Calculated properties

Q: What does MS-B86bl give for Pb on the In site (next to 6 Au and 4 Cu) in Au$_{3}$CuIn$_{2}$ intermetallic (P4mm, No. 99) (1 out of 8) (remark: doubtful: it includes the strain energy of another functional's geometry)?
A: The substitutional energy is 0.78 eV.

Q: What does HSE give for a neutral Si self-interstitial in BaUSi$_{2}$O$_{8}$ (Cmcm, No. 63) (24 atoms per supercell)?
A: The calculated E$_{LUMO}$ − E$_{HOMO}$ is 0.909 eV.

Q: What does DFT-LDA give for Bi on the Ti site in NiAs-type TiSe (P6$_{3}$/mmc, No. 194) (1 out of 18)?
A: The average DOS within approximately ±0.4 eV of the Fermi level is 0.785 states/eV per atom.

Task: estimate the DFT-LDA result for the (001) surface of ZrB$_{12}$ (zirconium boride) (Fm-3m, No. 225) (7.4-Å-thick slab) (remark: doubtful: it includes the strain energy of another functional's geometry).
Answer: γ$_{surf}$ 4.13 J m-2

Q: What does r²SCAN give for Hf on the Al site in zinc-blende AlSb (1 out of 27)?
A: The calculated widest gap in the density of states around E$_{F}$ is 1.058 eV and the calculated E$_{LUMO}$ − E$_{HOMO}$ is 0.000 eV.
When undoped AlSb (F-43m) is measured, the band gap is 1.65 eV (indirect).

Task: estimate the GGA-PBEsol result for the (11-20) surface of NbCu$_{2}$ intermetallic (P6/mmm, No. 191) (10.6-Å-thick slab).
Answer: γ$_{surf}$ 2.49 J m-2

Task: estimate the MS-B86bl result for Ge on the Sn site in Sr$_{2}$SnO$_{4}$ (strontium tin oxide) (P4$_{2}$/ncm, No. 138) (1 out of 4).
Answer: calculated widest gap in the density of states around E$_{F}$ 3.368 eV and calculated E$_{LUMO}$ − E$_{HOMO}$ 3.368 eV
Experiment gives undoped Sr2SnO4 (Cmce) an optical gap of 4.6 eV (roughly, at an unstated temperature, by optical absorption).

Q: What does HISS give for the (100) surface of Rb$_{2}$AgBiCl$_{6}$ (rubidium silver bismuth chloride) (I4/m, No. 87) (11.0-Å-thick slab)?
A: The calculated band gap is 3.53 eV.

Task: estimate the GGA-PBEsol result for HfZrO (hafnium zirconium oxide) (P2$_{1}$/c, No. 14).
Answer: average DOS within approximately ±0.4 eV of the Fermi level 0.433 states/eV per atom

Q: What does r²SCAN give for the (101) surface of EuFe$_{2}$Si$_{2}$ (europium iron silicide) (I4/mmm, No. 139) (7.3-Å-thick slab)?
A: The magnetic moment per atom is 2.09 μB/atom.

Task: estimate the HSE result for F substituting for O (next to 2 Ru) in Ba2TiRuO6 (P4/mmm) (1 in 18) (remark: doubtful: it includes the strain energy of another functional's geometry).
Answer: substitutional energy -1.72 eV

Task: estimate the HSEsol result for Ni substituting for Co in a sheet of AuCoF6 (1 in 4).
Answer: calculated widest gap in the density of states around E$_{F}$ 3.396 eV, calculated E$_{LUMO}$ − E$_{HOMO}$ 3.396 eV, net spin magnetic moment per cell 13 Bohr magnetons and highest spin magnetic moment among all atomic sites 3.125 Bohr magnetons

Task: estimate the HSEsol result for Ge on the In site (site 3 of 6) in In$_{6}$GaP$_{3}$As$_{4}$ (R3m, No. 160) (5.56% Ge substitution).
Answer: calculated E$_{LUMO}$ − E$_{HOMO}$ 0.000 eV

Q: What does GGA-PBEsol give for the (110) surface of CuMoO$_{4}$ (copper molybdenum oxide) (Cmcm, No. 63) (14.4-Å-thick slab)?
A: The magnetic moment per atom is 0.23 μB/atom.

Q: What does GGA-PBEsol give for Hf$_{3}$Ir$_{2}$CuAl$_{3}$ intermetallic (P-62m, No. 189)?
A: The calculated band gap is 0.00 eV.

Task: estimate the GGA-PBEsol result for neutral Li in an interstitial position in Rb$_{2}$H$_{2}$SeO$_{2}$Cl$_{4}$ (Cmc2$_{1}$, No. 36) (44-site supercell, all Δμ = 0 relative to the elemental phases).
Answer: ΔE$_{f}$ -1.58 eV

Task: estimate the DFT-LDA result for neutral antisite Se on the Ag sublattice in Y$_{4}$AgSeS$_{2}$ (P2/m, No. 10) (32 atoms per supercell).
Answer: average DOS within approximately ±0.4 eV of the Fermi level 0.497 states/eV per atom

Q: What does HSE give for Ga on the In site (site 2 of 4) in In$_{7}$P$_{5}$As$_{2}$ (I-4m2, No. 119) (1 out of 14) (remark: doubtful: it includes the strain energy of another functional's geometry)?
A: The substitutional energy is -0.18 eV.

Q: What does r²SCAN give for the neutral Sr vacancy (site 2 of 2) in Sr$_{2}$Au$_{3}$Ag intermetallic (Cm, No. 8) (24 atoms per supercell)?
A: The average outward breathing displacement of the defect's nearest neighbours is -0.032 Å and the displacement d$_{max}$ of the most displaced host atom is 0.159 Å.

Q: What does HSE06+D3(BJ) give for neutral antisite Te on the S sublattice (site 1 of 3) in ordered GaTe$_{0.25}$S$_{0.75}$ (P3m1, No. 156) (32-site supercell, all Δμ = 0 relative to the elemental phases) (remark: doubtful: it includes the strain energy of another functional's geometry)?
A: The ΔE$_{f}$ is 0.83 eV.

Task: estimate the r2SCAN+D3(BJ) result for Ca$_{2}$PbBr$_{6}$ (calcium lead bromide) (C2/m, No. 12).
Answer: formation enthalpy -2.08 eV atom⁻¹

Task: estimate the DFT-LDA result for neutral N in an interstitial position in Ag$_{4}$Al$_{7}$ intermetallic (P1, No. 1) (33-atom simulation cell, Al-rich chemical potentials) (remark: doubtful: it includes the strain energy of another functional's geometry).
Answer: ΔE$_{f}$ -1.39 eV

Q: What does r²SCAN give for a neutral vanadium self-interstitial in BaInVF$_{6}$ (barium indium vanadium fluoride) (P3m1, No. 156) (27 atoms per supercell)?
A: The net spin magnetic moment per cell is 11 Bohr magnetons and the highest spin magnetic moment among all atomic sites is 2.229 Bohr magnetons.

Q: What does GGA-PBEsol give for Y$_{8}$SiTe$_{3}$Se$_{3}$ (R-3m, No. 166)?
A: The average DOS within approximately ±0.4 eV of the Fermi level is 0.458 states/eV per atom.

Task: estimate the HSE result for the (100) surface of HgS (P42/mnm) (14.3 Å film).
Answer: calculated minimum vertical band gap 1.093 eV
When bulk HgS (P3121) is measured, the band gap is 2.0 eV (red form).

Q: What does GGA-PBEsol give for the (100) surface of alpha-TiPd (9.1-Å-thick slab)?
A: The calculated band gap is 0.00 eV.

Task: estimate the HSE result for neutral antisite S on the Se sublattice in ordered LuSe$_{0.75}$S$_{0.25}$ (Pm-3m, No. 221) (32-site supercell, all Δμ = 0 relative to the elemental phases) (remark: doubtful: it includes the strain energy of another functional's geometry).
Answer: ΔE$_{f}$ -0.69 eV

Q: What does MACE-MPA-0 (machine-learned potential) give for Ta on the Pt site in Pt$_{2}$Al$_{3}$ intermetallic (P-3m1, No. 164) (1 out of 18)?
A: The substitutional energy is 3.84 eV.

Task: estimate the GGA-PBEsol result for Ti3TaMn2 (P4/mmm).
Answer: formation enthalpy -0.18 eV atom⁻¹

Task: estimate the r²SCAN result for the neutral Sr vacancy (site 1 of 2) in Sr$_{5}$Cu$_{2}$O$_{8}$ (strontium copper oxide) (I4/mmm, No. 139) (45-site supercell, all Δμ = 0 relative to the elemental phases).
Answer: ΔE$_{f}$ 6.86 eV

Task: estimate the HSE result for the (110) surface of Hf2ZnIn (P4/mmm) (8.5 Å film) (remark: doubtful: it includes the strain energy of another functional's geometry).
Answer: γ$_{surf}$ 1.56 J m-2

Task: estimate the SevenNet-0 (machine-learned potential) result for Zr$_{4}$NO (I4$_{1}$md, No. 109).
Answer: formation enthalpy -1.46 eV atom⁻¹